First-principles data

cubic ZnSe (Fm-3m) by DFT-PBEsol => volume 18.2 Å3/atom [experiment: ZnSe (F-43m): volume = 22.55 Å³/atom (diffraction)]
Ni2RuAl3 (P-3m1) by DFT (LDA) => volume 11.9 Å3/atom
tetragonal ordered W0.5Mo0.5 (P4/nmm) by PET-OMAD-S (machine-learned potential) => volume 15.5 Å3/atom
hexagonal YGa2 (P6/mmm), +3.6% biaxial strain in the (0001) plane by AM05 => volume 19.9 Å3/atom [experiment: unstrained YGa2 (P6/mmm): volume = 21.10 Å³/atom (diffraction)]
δ′-Ti2N by PET-OMat-S (machine-learned potential) => volume 12.8 Å3/atom [experiment: volume = 12.58 Å³/atom (diffraction)]
spinel Mg2GeO4, +2.25% biaxial strain in the (001) plane by DFT-PBEsol => volume 10.3 Å3/atom [experiment: unstrained Mg2GeO4 (Fd-3m): volume = 10.01 Å³/atom (diffraction)]
B2 AgCd, at 6 GPa by PET-OMAD-S (machine-learned potential) => volume 17.1 Å3/atom [experiment: AgCd (Pm-3m) at ambient pressure: volume = 18.46 Å³/atom (diffraction)]
tetragonal LaIrSi3 (I4mm), +1% biaxial strain in the (001) plane by PW91 => volume 18.7 Å3/atom [experiment: unstrained LaIrSi3 (I4mm): volume = 18.04 Å³/atom (diffraction)]
orthorhombic SbAl (Pmmn) by DFT-PBEsol => volume 23.3 Å3/atom [experiment: SbAl (F-43m): volume = 28.86 Å³/atom (diffraction)]
tetragonal CaPbTe2 (P4/mmm) by LAK => volume 35.7 Å3/atom
V (Im-3m) by RPBE => volume 13.9 Å3/atom [experiment: volume = 13.83 Å³/atom (diffraction)]
trigonal CaZn2Sb2 (P-3m1), at 1 GPa by DFT-r2SCAN => volume 25.0 Å3/atom [experiment: CaZn2Sb2 (P-3m1) at ambient pressure: volume = 25.50 Å³/atom (diffraction)]
trigonal Pb2CdTe3 (P-3m1) by DFT (LDA) => volume 30.0 Å3/atom
tetragonal Hf2TiN3 (I4/mmm) by PET-OMAD-S (machine-learned potential) => volume 10.8 Å3/atom
Al (Fm-3m) by SevenNet-l3i5 (machine-learned potential) => volume 16.5 Å3/atom [experiment: volume = 16.41 Å³/atom (diffraction)]
trigonal SrMg2N2 (P-3m1), +0.8% uniaxial strain along [11-20] by PET-MAD-S 1.6 (machine-learned potential) => volume 14.5 Å3/atom